First-principles data

formula, symmetry, case, method, remark, result, expt.
monoclinic In₂AlGaP₃As, Cm, -, r²SCAN, -, volume 23.5 Å³ per atom, -
TiAu3, I4/mmm, -, r²SCAN, -, volume 17.0 Å³ per atom, -
rhombohedral Ca₂BiIO₆, R3, -, LAK, -, hole mass (harmonic mean over directions) 0.425 m_e, -
tetragonal WO3, P4/ncc, "+3% uniaxial strain along [110], other dimensions held", PET-OMAD-S (machine-learned potential), -, "energy relative to the unstrained cell 13.31 meV/atom; uniaxial stress, positive in tension 10.29 GPa", -
cubic Be₄SeO₃, P4̄3m, -, LDA, -, bulk modulus 164 GPa, -
rhombohedral CaMnF₆, R3̄, +1% (0001) biaxial strain, SevenNet-l3i5 (machine-learned potential), -, lowest optical phonon at the zone centre (negative if imaginary) 38.70 cm⁻¹, -
SnSe2, Fd-3m, -, GGA-PBEsol, -, volume 26.4 Å³ per atom, SnSe2 (P-3m1): volume 25.73 Å³/atom (diffraction)
monoclinic Li₂SiSeS₂, Cc, -, GGA-PBEsol, -, shear modulus (Hill average) 14.78 GPa; Young's modulus (Hill average) 38.83 GPa; highest zone-centre vibration of the computed cell 577.7 cm⁻¹; energy of mixing from Li2SiSe3 and Li2SiS3 in the Cc structure -8.788 meV/atom; Poisson's ratio (Hill average) 0.314; longitudinal speed of sound in a polycrystal 4.652 km/s, -
trigonal Nb₄V₂CN, P3̄m1, -, GGA-PBEsol, -, net moment 0.16 μB per atom, -
Sr4SbAs3H4, Cm, -, GGA-PBEsol, -, transverse speed of sound in a polycrystal 2.162 km/s; elastic Debye temperature 253.9 K, -
monoclinic Au₂ZnSiSe₂Te₂, C2, -, GGA-PBEsol, doubtful, volume 25.1 Å³ per atom, -
SrCoF6, R-3m, +0.75% uniaxial strain along [1-100], GGA-PBEsol, doubtful, "energy relative to the unstrained cell 0.120 meV/atom; uniaxial stress, positive in tension 0.345 GPa", -
zinc-blende BeS, F-43m, -, rev-vdW-DF2, -, energy of formation -1.24 eV per atom, "formation enthalpy -1.21 eV/atom (298 K, thermochemical tables)"
Ba2IrNiO6, Fm-3m, +2% biaxial strain in the (001) plane, PET-OMat-S (machine-learned potential), -, "energy relative to the unstrained cell 6.599 meV/atom; mean in-plane stress, positive in tension 3.617 GPa", -
tetragonal MgCdHg₂Se₄, I4̄2m, +1.6% axial strain in the [100] direction, PBE0, -, volume 28.6 Å³ per atom, -
In4NP2As, R3m, at 6 GPa, v2-sregTM, -, density of states within about 0.2 eV of the Fermi level 0.070 states/eV per atom, -
SrPbAs, Cmcm, -, optB86b-vdW, -, density of states within about 0.2 eV of the Fermi level 0.379 states/eV per atom, -
orthorhombic Bi₂Se₂Te, Immm, -, DD-r2SCANH, -, calculated band gap 0.81 eV, "Bi2Se2Te (alloy, R-3m): band gap 0.25 eV (ARPES at 10-80 K)"
2H-MoTe₂, -, "(0001) in-plane biaxial strain of -3%, no out-of-plane cell relaxation", DD-r2SCANH, -, calculated smallest direct gap 1.462 eV, "MoTe2 (P63/mmc): smallest direct gap 1.06 eV (roughly, as the A exciton's energy, at an unstated temperature, by spectroscopic ellipsometry, on exfoliated multilayer flakes)"
tetragonal HfNiAl₅, P4/mmm, -, LDA, -, density of states within about 0.2 eV of the Fermi level 0.347 states/eV per atom, -
Sc2CF2, R-3m, +0.75% biaxial strain in the (0001) plane, HSE06+D3, without LO-TO splitting, top optical phonon 687 cm⁻¹, -
Al4PAs3, Amm2, at 2 GPa, WC, -, volume 21.7 Å³ per atom, -
tetragonal NiAl₄Ga, P4/mmm, -, PET-OMat-S (machine-learned potential), -, volume 16.8 Å³ per atom, -
wolframite-type GaTaO₄, -, -, GGA-PBEsol, -, volume 10.6 Å³ per atom, -
tetragonal MgCu₂SiS₄, I4̄2m, -, GGA-PBEsol, -, bulk modulus 84 GPa, -
tetragonal LaRh₂B₂C, I4/mmm, -, LDA, -, volume 12.5 Å³ per atom, -
tetragonal Ta₂MoC₂Si, I4mm, -, GGA-PBEsol, without LO-TO splitting, top optical phonon 676 cm⁻¹, -
monoclinic In₄PN₂Sb, Pm, -, r²SCAN, -, volume 21.7 Å³ per atom, -
rhombohedral InGa₄Al₃As₈, R3m, -, PET-OMat-S (machine-learned potential), -, volume 24.4 Å³ per atom, -
trigonal Mg₂TiO₄, P3̄m1, -, RS-DDH, -, calculated band gap 7.25 eV, -
tetragonal LaBiO₂Br₂, P4mm, -, r²SCAN, without LO-TO splitting, top optical phonon 464 cm⁻¹, -
scheelite-type YVO4, I41/a, -, r²SCAN, -, shear modulus (Hill average) 64.06 GPa; Young's modulus (Hill average) 169.0 GPa; energy relative to the I41/amd structure 21.92 meV/atom; Poisson's ratio (Hill average) 0.319; longitudinal speed of sound in a polycrystal 7.105 km/s, "YVO4 (I41/amd): Young's modulus 133 GPa, Poisson's ratio 0.33 (single crystal, Nd-doped)"